Computed values

According to DFT (PBEsol), Mn5CdS in P4/mmm, no. 123 has a cell volume per atom of 13 A^3/atom.
According to DFT (PBEsol), WTi3O8 in C222, no. 21 (+1.5% biaxial strain parallel to (010)) has a cell volume per atom of 12 A^3/atom.
At the DFT (PBE) level, Pt3NiGeSi3 in Pm shows a cell volume per atom of 15 A^3/atom.
At the DFT (LDA) level, 3R-CaGe2 shows a cell volume per atom of 23 A^3/atom.
At the DFT (PBE) level, NbW2 in I4/mmm, no. 139 shows a cell volume per atom of 17 A^3/atom.
According to SevenNet-0 (machine-learned potential), Ge2Sb2Te5 in Cm, no. 8 has a cell volume per atom of 33 A^3/atom.
At the SCAN level, WZ InP shows a cell volume per atom of 25 A^3/atom. When InP (F-43m) is measured, the volume is 25.27 Å³/atom (diffraction).
At the PBE+D3(BJ) level, ZrHf2S4Se2 in P3m1, no. 156 shows a cell volume per atom of 23 A^3/atom.
At the DFT (PBE) level, Nb2Ru3 in R-3m, no. 166 shows a cell volume per atom of 16 A^3/atom.
At the DFT (PBEsol) level, SrRu2NbO6 in Fm-3m, no. 225 shows a cell volume per atom of 11 A^3/atom.
At the DFT (PBE) level, Ga5Sb2As3 in I-4m2, no. 119 shows a cell volume per atom of 27 A^3/atom.
At the DFT (r2SCAN) level, NbRuMo in P3m1, no. 156 shows a cell volume per atom of 16 A^3/atom.